Formula & Symmetry & System & Method & Result & experimental value \\
\hline
2H-SnS$_{2}$ & P$\bar{3}$m1 & - & DFT (PBEsol) & elastic constant C33 11.2 GPa; elastic constant C44 5.6 GPa; elastic constant C66 45.5 GPa & C33 = 39 GPa (2H (also labelled 1T), trigonal berndtite, single crystal, 295 K, rho*v_L^2 from time-domain Brillouin scattering velocity) \\
K1 O10 V4 & Cmcm & - & HSEsol & spin moment of V 0.37 μB & - \\
Te1 Zn1 & - & - & AM05 & theoretical least direct gap 1.24 eV & band gap = 2.25 eV (zinc blende) \\
chalcopyrite LiGaTe$_{2}$ & I$\bar{4}$2d & - & r2SCANh & theoretical band gap 2.60 eV & band gap = 2.41 eV \\
Ag1 K2 S4 V1 & Fddd & on the r2SCAN+rVV10 structure & DD-r2SCANH with spin-orbit coupling & theoretical band gap 2.99 eV & - \\
Mg3Al2Si3O12 & Ia-3d & - & optB86b-vdW & lattice constant a 11.506 Å & a = 11.459 Å (pyrope, synthetic end member) \\
orthorhombic perovskite AgNbO$_{3}$ & Pbcm & - & optB88-vdW & volume 12.4 Å³/atom & volume = 12.15 Å³/atom (292 K, diffraction) \\
Al5 Co2 & P6$_{3}$/mmc & - & DFT (r2SCAN) & energy of formation -0.41 eV/atom & formation enthalpy = -70 kcal/mol (298 K) \\